ClLiPY (R3m), biaxial ε<sub>∥</sub> = +2.25%, (0001) plane by GW (G0W0 from PBE) => calculated lowest direct band-gap energy E<sub>dir</sub> 3.402 eV
Au<sub>3</sub>Fe<sub>2</sub>Ni<sub>3</sub> (P-4m2) by MACE-MPA-0 (machine-learned potential) => single-crystal elastic constant C44 67.71 GPa, polycrystalline Poisson's ratio ν (Hill average) 0.357, isotropic aggregate V<sub>P</sub> 4.195 km s⁻¹, shear sound speed (polycrystalline) 1.980 km s⁻¹, Debye temperature from elastic wave velocities 275.4 K
zinc-blende AlAs (F-43m) by PBEsol => mean atomic volume 23 A^3/atom; vs measured: volume = 22.67 Å³/atom (diffraction)
K2SeBr6 (Fm-3m), -0.5% uniaxial strain along [110] by PBEsol => calculated lowest direct band-gap energy E<sub>dir</sub> 1.896 eV
face-centered cubic Ni by LAK => mean atomic volume 11 A^3/atom; vs measured: volume = 10.94 Å³/atom (diffraction)
Ir<sub>3</sub>Ti<sub>2</sub>V (P3m1), at 6 GPa by WC => electronic density of states near the Fermi level (within about 0.2 eV) 0.846 states/eV per atom
GeO<sub>7</sub>SnY<sub>2</sub> (Cm) by LAK => calculated lowest direct band-gap energy E<sub>dir</sub> 4.076 eV
AgBrClLi (P3m1), biaxial ε<sub>∥</sub> = +3%, (10-10) plane by PET-OMAD-S (machine-learned potential) => mean atomic volume 25 A^3/atom
anatase HfO2 (I41/amd) by SevenNet-0 (machine-learned potential) => Debye temperature from elastic wave velocities 335.7 K; vs measured: HfO2 (P21/c): Debye temperature = 484 K (polycrystal, from elastic constants, from sonic-resonance elastic moduli)
emplectite (BiCuS<sub>2</sub>), uniaxial strain ∥ [100]: +1.5% by PET-OMAD-S (machine-learned potential) => energy relative to the unstrained structure 1.061 meV per atom, σ (uniaxial, tension positive) 1.070 GPa
Ir4Mn3Al (Im-3m) by MACE-MPA-0 (machine-learned potential) => bulk modulus 251 GPa
ordered Hf<sub>0.5</sub>Ti<sub>0.5</sub>WSi<sub>2</sub> (Pmm2) by r2SCAN => enthalpy of formation -0.2 eV per atom